DFT results

MgCdTi2O6 in R3 | PBE | m_h* (harmonic average over directions): 2.042 m0
Sc2CSe in R-3m, (11-20) surface, 7.0 Å film | revPBE (remark: doubtful: it includes the strain energy of another functional's geometry) | surface energy σ: 1.26 J/m2
WS2O in P4/mmm | PBEsol (remark: doubtful: the cell and its end members may not have kept one structure) | mixing energy relative to WO3 and WS3 in the Pm-3m structure: 4.641 meV/atom
YbMg2Sb2 in P-3m1 | PBEsol (remark: 4f levels left out) | theoretical E_g (direct): 1.370 eV
WSeTe in R3m, 2D slab, 1 layer thick | LDA (remark: doubtful) | ionization potential: 4.69 eV
VO2, (100)-oriented film, thickness of about 9 Å, with substitution of the outermost O by Se | r2SCAN | workfunction: 5.42 eV
PdNiSi2 in P21, (001) surface, 9.3 Å film | r2SCAN | near-Fermi-level density of states (DOS, window half-width ≈ 0.2 eV): 0.304 states/eV per atom
ScSbTe3 in P2/m, sheet, 3 layers | r2SCAN+D3(BJ)-ATM | ionization potential: 5.37 eV
Al3PSb2 in Cm, tin substituting for phosphorus, 1 of 5 replaced | r2SCAN | theoretical width of the largest electronic gap close to E_F: 1.062 eV | theoretical highest occupied to lowest unoccupied eigenvalue gap: 0.000 eV
Al2NP(11-20) surface in R-3m, thickness t = 6.3 Å | LDA (remark: doubtful: it includes the strain energy of another functional's geometry) | surface energy σ: 0.61 J/m2
In2TeSe in R3m, sheet, 2 layers | PBE+D3(BJ) (remark: doubtful) | electron affinity: 4.25 eV
cubic BaSnO3 in Pm-3m | PBEsol | atomic volume: 14.0 A^3/atom [observed: volume 13.87 Å³/atom (diffraction)]